First-principles data

Pb₂STe in P4/mmm, #123 by SevenNet-l3i5 (machine-learned potential) → volume 31.5 Å³ per atom
SnPbSeTe in Pmmm, at 2 GPa by r2SCAN → volume 30.0 Å³ per atom
VMnFeGa in P4₂22, #93 by SevenNet-0 (machine-learned potential) → volume 11.9 Å³ per atom
La₂SiO₂ in I4/mmm, #139 by HSE06 → volume 22.3 Å³ per atom
NiAs-type niobium(II) sulfide by BLYP → volume 16.8 Å³ per atom [experiment: volume = 15.42 Å³/atom (diffraction)]
Cs2BaSrTe2F2 in P4mm, at 6 GPa by PET-OMAD-S (machine-learned potential) → volume 27.1 Å³ per atom
Mg2PbSnSe4 in Pmm2 by WC → volume 24.7 Å³ per atom
Li3SeH in Pm-3m, -0.5% biaxial strain in the (111) plane by PBEsol → volume 12.0 Å³ per atom
Cs₄K₂SbP in P6̄m2, #187 by PET-MAD-S 1.6 (machine-learned potential) → volume 46.7 Å³ per atom
Ga₇P₅Sb₂ in R3m, #160 by GFN1-xTB (tight binding) → volume 24.2 Å³ per atom
C4H4N6O5 in P21/c by rVV10 → volume 9.6 Å³ per atom [experiment: volume = 9.84 Å³/atom (294 K, diffraction)]
Sr2Ca2Sb2S in I4/mmm by TPSSh → volume 33.2 Å³ per atom
Ti₂AlC MAX phase by MS-PBEl → volume 14.0 Å³ per atom
ReNi₄ in I4/m, #87 by rMS-RPBEl → volume 11.2 Å³ per atom
hcp scandium in P6₃/mmc, #194 by HSE06 → volume 25.2 Å³ per atom [experiment: volume = 24.81 Å³/atom (diffraction)]
CdAlPS in R3m, #160 by HSE06 → volume 22.5 Å³ per atom